Calculated properties

Ir2MnHf (space group Fm-3m, No. 225), (110) facet, t_film = 8.9 Å by PET-OMat-S (machine-learned potential) => surface energy per unit area 1.8 J m⁻²
Rh2SrB2 (space group Fddd, No. 70) by r2SCAN => average volume per atom 15 Å3/atom; vs expt.: volume = 15.02 Å³/atom (diffraction)
WNb2TaC4 (space group R3m, No. 160), (11-20) facet, t_film = 4.7 Å by rev-vdW-DF2 => DOS within ~0.2 eV of E_F 0.583 states/eV per atom
AlAgNiTi3 (space group I4/mmm, No. 139) by r2SCAN => DOS within ~0.4 eV of E_F 0.973 states/eV per atom
Ta2YN4 (space group Cmcm, No. 63), O incorporated on the N sublattice (O_{N}) (next to 3 Ta and 2 Y), substitution level 1/24 by HSE06 => energy of substitution -2.3 eV
Al2CuPtTi2 (space group P-6m2, No. 187), (11-20) facet, t_film = 8.7 Å by r2SCAN => ⟨d_NN⟩ 2.567 angstrom, z_max − z_min of the slab's atomic positions 7.007 angstrom, shortest interatomic distance d_min 2.432 angstrom
Ta19MoNb4C12 (space group P3m1) by r2SCAN => cell length a 6.223 angstrom, c-axis length 14.81 angstrom
VBaKF6 (space group P3m1, No. 156), neutral interstitial Cu atom (Cu_{i}), calculated in a cell of 27 atoms by GAM => total spin moment m_s of the cell 7 μ_B, maximum local spin moment 2.318 μ_B